PBEsol predicts that Mg₃HgS₂Se₂ [Pmm2] has a bulk modulus of 53 GPa.
PBE gives ScIn3O6 [P-3m1] (+1.6% uniaxial strain along [11-20]) a volume of 13.7 Å³ per atom.
PBEsol predicts that TiWAl [P-6m2] (at 2.5 GPa) has a volume of 15.3 Å³ per atom.
PBEsol predicts that a freestanding sheet of ordered GeS₀.₅Se₀.₅ (+2% uniaxial strain along the shortest lattice vector) has an ionization potential of 4.50 eV.
PBEsol gives monoclinic NiP2 [C2/c] (-1.6% biaxial strain in the (100) plane) (remark: without LO-TO splitting) a top optical phonon of 487 cm⁻¹.
HSE06 gives FeCr2S4 [Fd-3m] (-1.2% uniaxial strain along [110]) a largest spin moment on one atom of 3.224 μB. In experiments on unstrained FeCr2S4 (Fd-3m), the ordered moment is 4.2 μB (powder, for Fe, neutron diffraction).
PBE gives Pt₃Co₃Fe₂ [P4̄m2] (uniaxially strained by +1.2% along [001]) a net moment of 1.50 μB per atom.
MACE-MPA-0+D3(BJ) (machine-learned potential) predicts that Pb2ZrTiO6 [I4mm] has a volume of 13.7 Å³ per atom.
MACE-MPA-0 (machine-learned potential) gives ordered GaP₀.₅As₀.₅ [Cm] (uniaxially strained by +1.6% along [001]) an energy relative to the unstrained cell of 1.619 meV/atom and a uniaxial stress, positive in tension of 1.459 GPa.
PBE gives Al2GeSiO7 [Cm] a mean electron mass of 0.46 electron masses.
r²SCAN gives a freestanding sheet of ordered InSe₀.₇₅S₀.₂₅ a mean electron mass of 0.21 electron masses.
PBEsol predicts that WN [P6₃mc] (from an initial WZ structure) has a density of 14.23 g/cm³, a mean distance to the nearest neighbour of 1.986 Å, a lattice constant a of 2.887 Å, a lattice constant c of 6.398 Å and a shortest distance from W to another atom of 1.986 Å. In the lab, WN (phase not stated) shows a density of 15940 kg/m³.
PW91 gives CaKI₃ [P4/mbm] a bulk modulus of 16 GPa.
PBE predicts that Ti₂CaBaO₆ [P4/mmm] has a volume of 12.3 Å³ per atom.
PET-MAD-S 1.6 (machine-learned potential) predicts that InGaY₂N₄ [I4̄m2] has an energy of formation of -0.96 eV per atom.
PBEsol gives MgSrF₄ [P4/nmm] a lowest optical phonon at the zone centre (negative if imaginary) of -114.4 cm⁻¹, a mean electronic relative permittivity of 2.280, a long-wavelength refractive index (mean over directions) of 1.510 and a birefringence (extraordinary less ordinary index) of 0.017.
PBEsol gives Hf₃Si₃N₈ [Pm] a mean distance from the Hf site to its 4 nearest neighbours of 2.025 Å.
PBEsol predicts that nickeline (NiAs) [P6₃/mmc] has a density of states within about 0.2 eV of the Fermi level of 0.553 states/eV per atom, a mean Fermi velocity of 5.823 10⁵ m/s and a melting point of 1164 K. Measurements on it find a melting point of 968 °C.
Stillinger-Weber (force field) gives Zn₂HgCd₅Se₈ [P3m1] (uniaxially strained by -1% along [0001]) an energy relative to the unstrained cell of 0.659 meV/atom and a uniaxial stress, positive in tension of -0.798 GPa.
PBE gives GeSi₂ [I4̄m2] a volume of 21.5 Å³ per atom.
PET-MAD-S 1.6 (machine-learned potential) predicts that Zn5SSe2Te2 [R3m] (+1.2% uniaxial strain along [11-20]) has a volume of 24.5 Å³ per atom.
GLLB-SC gives AlGaO₃ [P2₁] (+1.5% [100] uniaxial strain, lateral dimensions fixed) (remark: doubtful) a hole mass (harmonic mean over directions) of 6.057 m_e.
r²SCAN+rVV10 gives B2 ScMg [Pm3̄m] (uniaxially strained by +2% along [110]) a volume of 23.4 Å³ per atom.
r²SCAN gives In₂ScN₃ [Cmc2₁] (uniaxially strained by +0.5% along [001]) a lattice constant a of 10.61 Å, a lattice constant b of 6.120 Å, a lattice constant c of 5.642 Å, a density of 5.741 g/cm³, a mean distance to the nearest neighbour of 2.124 Å and a shortest distance from In to its first shell of neighbours of 2.164 Å.
PBE gives LiAlSn2P4 [I-4] (at 6 GPa) a lattice constant a of 5.531 Å, a lattice constant c of 11.22 Å, a density of 3.822 g/cm³, a mean distance to the nearest neighbour of 2.363 Å, a shortest distance from Al to its first shell of neighbours of 2.341 Å and a longest distance from Al to its first shell of neighbours of 2.341 Å.
HSE06 predicts that GaAl₂InP₃Sb [P1] has a calculated band gap of 1.47 eV.
r²SCAN predicts that Al₆Ti₅Rh [P4/mmm] has a volume of 15.7 Å³ per atom.
PBE predicts that ZrNbPb₂O₆ [P4/mmm] (biaxially strained by -4.5% in the (001) plane, cell otherwise fixed) has a density of states within about 0.2 eV of the Fermi level of 0.323 states/eV per atom, an energy relative to the unstrained cell of 84.41 meV/atom and a mean in-plane stress, positive in tension of -23.72 GPa.
PW91 gives B2 AlCo [Pm3̄m] a density of states within about 0.2 eV of the Fermi level of 0.409 states/eV per atom.
HSE06@PBE predicts that Al7PAs6 [Imm2] (+1% biaxial strain in the (001) plane) (remark: doubtful: the k-mesh, or the interpolation on it, may be too coarse) has a calculated band gap of 2.03 eV.
LAK predicts that ordered Sn₀.₅Ge₀.₂₅Si₀.₂₅ [P3m1] (remark: doubtful: it includes the strain energy of another functional's geometry) has an energy of formation of 0.14 eV per atom.
PET-OMat-S (machine-learned potential) gives In₅PAs₂Sb₂ [Cm] ((010) biaxial strain, ε = -3.6%) a volume of 30.1 Å³ per atom.